First-principles data

MACE-MPA-0 (machine-learned potential) predicts that rhombohedral ordered Mg0.25Cd0.75S (space group R3m) (+2.4% strain applied along the [0001] axis) has a strain energy per atom of 2.974 meV/atom and a uniaxial stress σ (positive in tension) of 1.592 GPa.
SCAN predicts that rhombohedral WGeO4 (space group R-3m) has a theoretical energy gap of 2.50 eV.
AM05 gives wurtzite MgS (space group P63mc) an elastic stiffness coefficient c33 of 77.34 GPa and an elastic stiffness coefficient c44 of 18.41 GPa.
PBE+D3(BJ) gives In2Ga2SSe3 (space group P3m1) (+1% biaxial strain in the (0001) plane) a lattice parameter a of 3.889 angstrom, a lattice parameter c of 16.07 angstrom, a calculated density of 5.035 g/cm3, a mean nearest-neighbor separation of 2.550 angstrom, a minimum first-shell distance around Se of 2.514 angstrom and a longest Se bond length in the first coordination shell of 2.627 angstrom.
MACE-MPA-0+D3(BJ) (machine-learned potential) predicts that orthorhombic AlIn4Y3N8 (space group C222) (+1.5% strain applied along the [100] axis) has a volume per atom of 13.0 Å3/atom.
GFN1-xTB (tight binding) predicts that Ti (space group P6/mmm) has an elastic stiffness coefficient c44 of 21.52 GPa, a VRH Poisson's ratio of 0.369, a longitudinal wave speed c_L in a polycrystal of 6.778 km s⁻¹, an aggregate shear-wave velocity V_S of 3.090 km s⁻¹ and a Debye temperature Θ_D from the average sound velocity of 394.1 K. In the lab, it shows a C44 of 70.5 GPa (300 K, measured polycrystal stiffness). In the lab, Ti (P63/mmc) shows a longitudinal speed of sound of 6.1 km/s (isotropic). In the lab, Ti (phase not stated) shows a transverse speed of sound of 3125 m/s (polycrystal, 293 K, isotropic, unbounded solid) and a Debye temperature of 420 K (mostly from low-temperature calorimetry). In the lab, Ti (α hcp, P63/mmc) shows a Poisson's ratio of 0.32.
MACE-MPA-0 (machine-learned potential) predicts that a two-dimensional (2D) nanosheet of cadmium iodide has a lowest zone-centre optic mode frequency (negative when imaginary) of 44.03 1/cm.
DFT (PBE) predicts that tetragonal Os4RbCsO12 (space group I-4m2) has a theoretical energy gap of 0.00 eV.